Calculated properties

CoIr3Pt8 in C2/m
functional: HISS
remark: doubtful
volume: 14.8 Å³ per atom

trigonal SZn in P3m1, no. 156, +2% biaxial strain parallel to (11-20), zero out-of-plane strain
functional: r2SCAN meta-GGA
energy relative to the unstrained cell: 8.641 meV/atom
mean in-plane stress, positive in tension: 3.397 GPa

tetragonal CdS in P42/mnm, no. 136, -1.2% uniaxial strain parallel to [110]
functional: r2SCAN+D4
volume: 26.2 Å³ per atom
experiment: unstrained CdS (F-43m): volume = 24.81 Å³/atom (diffraction)

NbAg2 in P6/mmm
functional: rSCAN
density of states within about 0.4 eV of the Fermi level: 0.364 states/eV per atom

CsLiMnTe2 in I-4m2, -0.8% biaxial strain in the (001) plane
functional: DFT (PBEsol)
remark: not the ground state
largest spin moment on one atom: 4.331 μB
energy relative to the unstrained cell: 0.529 meV/atom
mean in-plane stress, positive in tension: -0.345 GPa

monoclinic Br6F3LuY2 in C2/m, no. 12
functional: HSE06+D3(BJ)
electron effective mass: 0.66 electron masses

AuBiOTe in Cmme, at 1.5 GPa
functional: HSE06 hybrid DFT
theoretical smallest direct gap: 0.557 eV

Na3InCl6 in R-3
functional: DFT (PBEsol)
static dielectric constant: 6.8